DFT results

At the PBEsol level, Au (Fm-3m) shows an elastic constant C44 of 35.41 GPa, a Poisson's ratio (Hill average) of 0.435, a longitudinal speed of sound in a polycrystal of 3.283 km/s, a transverse speed of sound in a polycrystal of 1.116 km/s and an elastic Debye temperature of 147.0 K. Measurements on it find a C44 of 42 GPa (fcc, 298 K), a Poisson's ratio of 0.425 (300 K), a longitudinal speed of sound of 3240 m/s (293 K, hard-drawn), a transverse speed of sound of 1.2 km/s (polycrystal, 295 K) and a Debye temperature of 164 K (calorimetric).
At the PBE+D3(BJ) level, As2ScB3N6 (P3m1) (at 8 GPa) shows a density of states within about 0.4 eV of the Fermi level of 0.255 states/eV per atom.
According to r2SCAN, Li₄Cl₃Br (C2/m) (biaxial ε∥ = -2.4%, (010) plane) (remark: doubtful) has a hole mass (harmonic mean over directions) of 1.173 m_e.
According to LDA, Pb₂SnS₂Te (Immm) (biaxial ε∥ = -3%, (001) plane) has an energy relative to the unstrained cell of 17.00 meV/atom and a mean in-plane stress, positive in tension of -3.534 GPa.
According to PBEsol, Ag₃AsSe₃ (R3c) (biaxial ε∥ = +0.5%, (0001) plane) has a lattice constant a of 11.39 Å, a lattice constant c of 8.328 Å, a density of 6.761 g/cm³, a mean distance to the nearest neighbour of 2.496 Å, a shortest distance from Se to its first shell of neighbours of 2.455 Å and a longest distance from Se to its first shell of neighbours of 2.735 Å. When unstrained Ag3AsSe3 (R3c) is measured, a = 11.299, c = 8.759 Å (diffraction).
At the SevenNet-0 (machine-learned potential) level, Pt₃NiGe₂Si₂ (Pm) shows a volume of 15.3 Å³ per atom.
At the MACE-MPA-0 (machine-learned potential) level, MgZnO₂ (Cm) (remark: without LO-TO splitting) shows a highest zone-center phonon of 513 cm⁻¹.
At the SevenNet-l3i5 (machine-learned potential) level, Sn₂Ge₃Si₃ (P3m1) shows a formation energy of 0.09 eV per atom.
According to CHGNet 0.3.0 (machine-learned potential), PtNi₃Al₄ (R3) (under 1.5 GPa) has a volume of 13.0 Å³ per atom.
At the r2SCAN level, TaSbO5 (I4mm) shows a formation energy of -2.09 eV per atom.
At the r2SCAN level, GaB₅N₄As₂ (P3m1) (under 2 GPa) (remark: doubtful) shows a density of states within about 0.4 eV of the Fermi level of 0.099 states/eV per atom.
At the PBE level, a two-dimensional (2D) nanosheet of SnIn₂Te₄ (same cell size and shape as SnSc₂Te₄) shows a mean distance to the nearest neighbour of 2.982 Å, a height between the outermost atoms of 10.94 Å and a mean distance from the In site to its 6 nearest neighbours of 3.042 Å.